First-principles data

Within HSE06@PBE, O3-NaRhO2 (R-3m) (+3% biaxial strain in the (0001) plane) is found to have a calculated direct band gap of 3.185 eV. Measurements on unstrained NaRhO2 (R-3m) find a band gap of 1.8 eV (298 K, UV-vis diffuse reflectance).